Calculated properties

We ran r2SCAN+rVV10 on Cr3Si-type V$_{3}$Pt and found that its heat of formation is -0.5 eV atom⁻¹. When a neutral potassium-on-lanthanum antisite defect in KLaFe$_{2}$O$_{6}$ (P4/mmm, No. 123) (40-atom simulation cell, with respect to the elemental phases) is calculated with r2SCAN+rVV10, the ΔE$_{f}$ is 7.9 eV. When Ba$_{3}$Sr$_{5}$Ca$_{2}$Zn$_{2}$ (Imm2, No. 44) is calculated with r²SCAN, the volume per atom is 47 Å³/atom. In experiments on TiPtSi (Pnma), a = 6.336, b = 3.802, c = 7.337 Å (powder XRD, on the paper's own axes). When TiPtSi (Pnma, No. 62) is calculated with r²SCAN, the cell parameter a is 6.358 Å, the b lattice parameter is 3.796 Å and the c is 7.347 Å.